ZrPd2Ag in I4/mmm
functional: r2SCAN+SOC
electronic density of states near the Fermi level (within about 0.2 eV): 0.389 states/eV per atom
avg. Fermi velocity v_F: 5.312 10⁵ m/s

Ta3CrMo2 in P4/mmm
functional: LDA
electronic density of states near the Fermi level (within about 0.2 eV): 0.706 states/eV per atom

ZrCuIn5 in P4/mmm
functional: r2SCAN+SOC
electronic density of states near the Fermi level (within about 0.2 eV): 0.428 states/eV per atom

TiZr2MoN4 in P3m1
functional: BLYP
electronic density of states near the Fermi level (within about 0.2 eV): 0.684 states/eV per atom
largest single-site spin moment (m_max): 0.000 Bohr magnetons

TaW2MoAs4 in Pmm2, on the lattice of TaW2MoP4
functional: vdW-DF2
electronic density of states near the Fermi level (within about 0.2 eV): 0.536 states/eV per atom

AuCu2Al in Pmmm
functional: r²SCAN
electronic density of states near the Fermi level (within about 0.2 eV): 0.300 states/eV per atom
avg. Fermi velocity v_F: 9.728 10⁵ m/s
direction-averaged Drude plasma frequency: 8.046 eV
orientationally averaged ρλ figure of merit: 8.425 10⁻¹⁶ Ω m²

V5Ni in Cmmm, at 4.5 GPa
functional: rev-vdW-DF2
electronic density of states near the Fermi level (within about 0.2 eV): 1.217 states/eV per atom

AuMg4 in I4/mmm
functional: HSE06
electronic density of states near the Fermi level (within about 0.2 eV): 0.305 states/eV per atom

TiNbCu2 in P4/mmm
functional: AM05
electronic density of states near the Fermi level (within about 0.2 eV): 0.902 states/eV per atom
avg. Fermi velocity v_F: 4.292 10⁵ m/s

Ta5NbRh2 in P-4m2
functional: LDA
electronic density of states near the Fermi level (within about 0.2 eV): 0.558 states/eV per atom

Y2Pt2In in Immm
functional: HSE06
electronic density of states near the Fermi level (within about 0.2 eV): 0.419 states/eV per atom
G_VRH: 40.66 GPa
VRH-averaged elastic modulus E: 108.8 GPa
Poisson's ratio (Hill): 0.338
polycrystalline longitudinal elastic wave velocity v_l: 4.004 km/s
aggregate shear-wave velocity V_S: 1.983 km/s

Pt3Pd in I4/mmm
functional: LDA (VWN)
electronic density of states near the Fermi level (within about 0.2 eV): 1.849 states/eV per atom
avg. Fermi velocity v_F: 3.125 10⁵ m/s

RuAl7 in Cmmm
functional: HISS
electronic density of states near the Fermi level (within about 0.2 eV): 0.372 states/eV per atom

NbWAu8 in Cmmm
functional: r2SCAN+rVV10
electronic density of states near the Fermi level (within about 0.2 eV): 0.423 states/eV per atom

Na3HgF6 in R3, at 16 GPa
functional: HSE12s
remark: doubtful: the average over energy may be far from the value at the Fermi level itself, and can even change the other way
electronic density of states near the Fermi level (within about 0.2 eV): 0.856 states/eV per atom

TiTaNbRh in F-43m, on the lattice of TiTaMoRh
functional: LDA
electronic density of states near the Fermi level (within about 0.2 eV): 0.784 states/eV per atom

TaV3CN in Imm2
functional: AM05
electronic density of states near the Fermi level (within about 0.2 eV): 0.778 states/eV per atom

RuRh2Pt in I-4m2, +0.5% uniaxial strain along [001]
functional: r2SCAN+rVV10
electronic density of states near the Fermi level (within about 0.2 eV): 1.157 states/eV per atom
avg. Fermi velocity v_F: 4.641 10⁵ m/s
strain energy E_s: 0.324 meV per atom
uniaxial tensile stress (negative in compression): 1.659 GPa

CuPt-type PtAg
functional: LDA (VWN)
electronic density of states near the Fermi level (within about 0.2 eV): 0.408 states/eV per atom
avg. Fermi velocity v_F: 8.363 10⁵ m/s

ZrV2Mo3 in Cmmm, on the lattice of TiV2Mo3
functional: HSE06
electronic density of states near the Fermi level (within about 0.2 eV): 0.739 states/eV per atom

BaLaAg2Sb2 in P-3m1, on the lattice of BaLaPd2Sb2
functional: LDA
electronic density of states near the Fermi level (within about 0.2 eV): 0.555 states/eV per atom

La6LuScO2 in Fm-3m, -1% biaxial strain in the (001) plane
functional: HISS+SOC
electronic density of states near the Fermi level (within about 0.2 eV): 0.649 states/eV per atom
strain energy E_s: 1.713 meV per atom
⟨σ_∥⟩ (tension positive): -0.990 GPa

Sn3S2Se2Te2 in P3m1
functional: LDA
electronic density of states near the Fermi level (within about 0.2 eV): 0.324 states/eV per atom

ScZr3O in Pm-3m
functional: HSE06
electronic density of states near the Fermi level (within about 0.2 eV): 0.752 states/eV per atom

Pt in Fm-3m, +2% uniaxial strain along [001]
functional: WC
electronic density of states near the Fermi level (within about 0.2 eV): 1.818 states/eV per atom
avg. Fermi velocity v_F: 4.222 10⁵ m/s
direction-averaged Drude plasma frequency: 8.770 eV
free-carrier plasma energy in the ab plane: 8.783 eV
Drude plasma energy ħω_p along the c axis: 8.744 eV
orientationally averaged ρλ figure of merit: 3.504 10⁻¹⁶ Ω m²
experiment: unstrained Pt (Fm-3m): plasma energy 5.15 eV (Drude fit by eye to infrared optical constants); unstrained Pt (fcc, Fm-3m): plasma energy 5.15 eV (optical)

TaAgAl in P4/nmm
functional: r2SCAN+SOC
electronic density of states near the Fermi level (within about 0.2 eV): 0.433 states/eV per atom

W4Nb3 in R3m
functional: r²SCAN
electronic density of states near the Fermi level (within about 0.2 eV): 0.502 states/eV per atom

Nb2AlC in R3m, on the lattice of Nb2GaC
functional: vdW-DF3-opt2
electronic density of states near the Fermi level (within about 0.2 eV): 0.389 states/eV per atom
avg. Fermi velocity v_F: 4.797 10⁵ m/s

Ba3Mn2O5 in Immm
functional: GGA-PBEsol
remark: not the ground state
electronic density of states near the Fermi level (within about 0.2 eV): 0.165 states/eV per atom
DOS spin polarization near E_F: -10.11 %
G_VRH: 53.33 GPa
VRH-averaged elastic modulus E: 135.9 GPa
largest single-site spin moment (m_max): 2.868 Bohr magnetons
Poisson's ratio (Hill): 0.275

AgTi5 in P-6m2
functional: HSE06
electronic density of states near the Fermi level (within about 0.2 eV): 0.688 states/eV per atom

TiNi2As2 in P-3m1
functional: HSE06
electronic density of states near the Fermi level (within about 0.2 eV): 0.401 states/eV per atom
elastic stiffness c11: 234.3 GPa
elastic stiffness c12: 133.2 GPa
elastic stiffness c13: 107.5 GPa
elastic stiffness c33: 204.4 GPa
elastic stiffness c44: 2.41 GPa

SrAgPdSi2 in I-4m2
functional: GGA-PBEsol
electronic density of states near the Fermi level (within about 0.2 eV): 0.434 states/eV per atom
G_VRH: 47.24 GPa
VRH-averaged elastic modulus E: 122.1 GPa
elastic stiffness c11: 159.6 GPa
elastic stiffness c12: 47.64 GPa
elastic stiffness c13: 77.79 GPa